Simulation summary

r2SCAN run on cubic ScIr2Al (Fm-3m, no. 225) finished: mass per unit volume = 12.72 g/cm^3, formation energy ΔEcp relative to the most competing phases = -10 meV/atom, cohesive energy Ec = 6.56 eV/atom, DOS at the Fermi level = 0.06 per eV per atom
optB86b-vdW run on BaScSb2 (P21/c) finished: mean atomic volume = 33.2 A^3/atom
Boltzmann equation in PET-OMat, on a structure that the potential relaxed and DFT didn't run on rhombohedral NiAlO2 (R-3m, no. 166), temperature: 300 finished: coherence (tunnelling) conductivity normalised to total κL at 300 K (BTE, MLIP force constants) = 0.61 %, 4ph share of the total scattering rate of heat-carrying phonons at 300 K (phonon BTE with an ML potential) = 18.5 %, cutoff MFP giving half of the total lattice thermal conductivity at 300 K by the BTE with a machine-learned force field = 25.9 nm, κph(300 K) along a from Boltzmann transport with a machine-learned force field = 27.96 W m⁻¹ K⁻¹, κ_lat along the b axis at 300 K from the phonon Boltzmann equation with a machine-learned potential = 27.96 W m⁻¹ K⁻¹, c-axis phonon thermal conductivity κph at T = 300 K (Boltzmann transport equation, MLFF) = 38.35 W m⁻¹ K⁻¹
r2SCAN run on Fe7Ga4Al20 (Pm-3), (100) surface, no spin finished: surface energy σ = 1.57 J/m^2
r2SCAN run on rhombohedral SrSbO3(10-11) surface (R-3, no. 148) (remark: perhaps lowered by a distortion) finished: surface energy σ = 0.32 J/m^2
an optimally tuned hybrid (PBE-based, with a spin-orbit correction) run on tetragonal LaAgOTe (P4/nmm, no. 129) finished: computed optimally tuned hybrid-functional separation between the lowest direct gap and the fundamental gap = 0.00 eV
r2SCAN run on trigonal ScZr4B4C3 (P-3m1, no. 164) finished: bulk resistivity at room temperature = 21.0 μΩ-cm
r2SCAN run on InN (Pbam) finished: shear modulus = 52 GPa, elastic modulus (E) = 138 GPa
G₀W₀@r2SCAN run on HgTaS2 (P63/mmc), start: r²SCAN finished: inelastic lifetime τ of 2 eV electrons in the G0W0 approximation = 15.9 fs, single-shot GW inelastic MFP of excited electrons at 2 eV = 10.3 nm, inelastic lifetime τ of 2 eV holes in the G0W0 approximation = 3.8 fs, G0W0 hole inelastic mean free path at 2 eV = 1.2 nm, single-shot GW inelastic MFP of excited electrons at 5 eV = 0.7 nm
r2SCAN+rVV10 run on wurtzite AlN, temperature: 300, grain: 20 finished: largest principal value of the r2SCAN BTE lattice thermal conductivity tensor at 300 K = 359.40 W m⁻¹ K⁻¹, κL (avg., isotopically pure, 300 K, r2SCAN-BTE) = 346.77 W m⁻¹ K⁻¹, proportion of heat-carrying phonon scattering due to four-phonon interactions in an r2SCAN BTE calculation at 300 K = 2.1 %, thermal-conductivity-weighted median phonon mean free path at 300 K from r2SCAN BTE calculations = 279.9 nm, r2SCAN phonon thermal conductivity in the a direction at 300 K from Boltzmann transport theory = 359.40 W m⁻¹ K⁻¹, κ_lat,b (300 K, BTE, r2SCAN) = 359.40 W m⁻¹ K⁻¹ [experiment: thermal conductivity = 2.85 W/(cm K), or 285 W/(m K) (2H)]
G₀W₀@r2SCAN (with r2SCAN's spin-orbit coupling added) run on rhombohedral MgGa2S4 (R-3m, no. 166) finished: computed lowest direct G₀W₀ quasiparticle gap including SOC = 2.99 eV, computed G0W0+SOC direct–fundamental gap difference = 0.00 eV
r2SCAN run on triclinic ZnAl3SiN5 (P1, no. 1), temperature: 300, grain: 20 finished: largest principal value of the r2SCAN BTE lattice thermal conductivity tensor at 300 K = 67.11 W m⁻¹ K⁻¹, κL (avg., isotopically pure, 300 K, r2SCAN-BTE) = 66.45 W m⁻¹ K⁻¹, proportion of heat-carrying phonon scattering due to four-phonon interactions in an r2SCAN BTE calculation at 300 K = 1.9 %, thermal-conductivity-weighted median phonon mean free path at 300 K from r2SCAN BTE calculations = 419.3 nm, r2SCAN phonon thermal conductivity in the a direction at 300 K from Boltzmann transport theory = 61.29 W m⁻¹ K⁻¹, κ_lat,b (300 K, BTE, r2SCAN) = 66.21 W m⁻¹ K⁻¹
Meep, on r2SCAN with the gap of HSE06 run on rhombohedral In2Ta4O11 (R-3c, no. 167) finished: wire-grid polarisation extinction ratio for 248 nm light = 24.3 dB, TM transmittance of the wire-grid polarizer at 248 nm = 47 %
r2SCAN run on rhombohedral LaNiO3 (R-3c, no. 167) finished: computed electronic band gap = 0.00 eV [experiment: band gap = 0 eV (a metal, no gap)]
HSE06 run on tetragonal AgCu2PSe4 (I-4, no. 82) finished: computed electronic band gap = 0.94 eV
HSE06 run on Rb2Te5 (P212121) finished: computed electronic band gap = 1.09 eV